First-principles data

Formula; Space group; System; Theory; Remark; Result; measured
AgPd2B; R3m; neutral vacancy on the Pd sublattice (site 2 of 2), 28-atom cell, from the pure elements; BEEF-vdW; doubtful: it includes the strain energy of another functional's geometry; formation energy 1.78 eV; -
Pb3Sn2S4Se; Imm2; neutral Pb interstitial, 30-atom cell, from the pure elements; BEEF-vdW; -; formation energy 1.85 eV; -
MgAg3; P63/mmc; (0001) surface, 9.5 Å film; BEEF-vdW; doubtful; density of states within about 0.2 eV of the Fermi level 0.351 states/eV per atom; -
Sb2Te2Se; Cm; -; r²SCAN+D3(BJ); -; volume 31.0 Å³ per atom; Sb2Te2Se (R-3m): volume 30.32 Å³/atom (302 K, diffraction)
Cu2HgI4; P-42m; Al substituting for Hg, 1 in 4; DFT-HSE06; doubtful: it includes the strain energy of another functional's geometry; substitution energy 0.13 eV; -
Cu2SiSeTe2; Cmc21; -; DFT-r2SCAN; -; volume 24.2 Å³ per atom; -
AlGa3In4Se8; P-42m; neutral vacancy on the Se sublattice (next to 2 Ga), 32-atom cell; DFT-r2SCAN; -; density of states within about 0.4 eV of the Fermi level 0.135 states/eV per atom; -
CuSr2O2ClI; I4mm; neutral vacancy on the I sublattice, 35-atom cell; DFT-r2SCAN; -; density of states within about 0.4 eV of the Fermi level 0.100 states/eV per atom; -
LaHg2; -; (11-20) film, about 8 Å thick, with Cu for the outermost Hg; DFT-r2SCAN; -; work function 3.18 eV; -
Zr3Hf3C2P2; Cm; -; WC; doubtful: it includes the strain energy of another functional's geometry; energy of mixing from Zr3CP and Hf3CP in the Cmcm structure 1.294 meV/atom; -
PdPt; P-6m2; -; DFT-PBEsol; -; volume 14.8 Å³ per atom; -
SnPb3O6; R-3; Sn-site Bi, 1 in 4; PET-OMAD-S (machine-learned potential); -; substitution energy 2.09 eV; -